First-principles data

orthorhombic Zr2Mo (Fmmm, #69) | r²SCAN | volume 20.3 Å³/atom
orthorhombic Y2MnCo2 (Immm, #71) | HSE (remark: doubtful) | volume 21.2 Å³/atom
tetragonal Mn3PtP (P-4m2, #115) | GGA-PBEsol | volume 15.5 Å³/atom
orthorhombic ordered Sn0.25Ge0.75O2 (Cmmm, #65) | DFT-LDA | volume 9.8 Å³/atom
tetragonal Cu2S | vdW-DF3-opt1 | volume 14.2 Å³/atom [experimental value: volume = 15.02 Å³/atom (diffraction)]
tetragonal LuZrTi2P2 (I4mm, #107) | r²SCAN | volume 17.1 Å³/atom
tetragonal ordered In0.5Ga0.125Al0.375P (I-4m2, #119) | r²SCAN | volume 22.9 Å³/atom
trigonal CdPbSeTe (P3m1, #156), at 4.5 GPa | HSE06+D3(BJ) | volume 28.4 Å³/atom
otavite (CdCO3) (R-3c), at 6 GPa | DFT-LDA | volume 10.4 Å³/atom [experimental value: CdCO3 (R-3c) at ambient pressure: volume = 11.39 Å³/atom (diffraction)]
cubic ScHfMo4 (F-43m, #216) | GGA-PBEsol | volume 17.6 Å³/atom
cubic ordered NiSn1.25Ge0.75 (P-43m, #215) | GGA-PBEsol | volume 18.1 Å³/atom
tetragonal V4WC4 (I4/m, #87) | GFN1-xTB (tight binding) | volume 9.3 Å³/atom
trigonal ZrCo2P2 (P-3m1, #164), at 3 GPa | GGA-PBEsol | volume 13.5 Å³/atom
tetragonal MgAg4P2 (P42/mnm, #136) | HSE | volume 18.8 Å³/atom
tetragonal ordered Cs0.5Rb0.5In0.5Ga0.5O2 (I-4, #82) | optB88-vdW | volume 19.1 Å³/atom
SnGeSe4 (C2), -3% uniaxial strain along [100] | PET-OMat-S (machine-learned potential) | volume 31.7 Å³/atom
Ag2CoSnS4 (I-42m), -1.6% biaxial strain in the (100) plane | HSE | volume 22.8 Å³/atom
orthorhombic SiS2 (Ibam), -1% uniaxial strain along [100] | r2SCAN+D3(BJ) | volume 24.1 Å³/atom [experimental value: unstrained SiS2 (Ibam): volume = 24.65 Å³/atom (diffraction)]
AuAgTe4 (P2/c) | r²SCAN | volume 29.4 Å³/atom [experimental value: volume = 27.76 Å³/atom (diffraction)]
monoclinic SiO2 (P21/c, #14), -1.5% biaxial strain in the (100) plane | Vashishta (force field) (remark: doubtful: the cells may differ in a second way, such as a distortion that only some of them made, so their differences needn't come from the stated change) | volume 13.6 Å³/atom [experimental value: unstrained SiO2 (P3221): volume = 12.56 Å³/atom (298 K, diffraction)]
hexagonal H (P63/mmc, #194) | rVV10 (remark: doubtful: two programs disagree under rVV10) | volume 10.9 Å³/atom
orthorhombic BaPtAu4 (Cmmm, #65), at 4 GPa | optB88-vdW | volume 21.2 Å³/atom
hexagonal Hf4SnPN2 (P-6m2, #187) | HSE | volume 15.6 Å³/atom
triclinic POF (P1, #1) | SevenNet-0+D3(BJ) (machine-learned potential) | volume 18.0 Å³/atom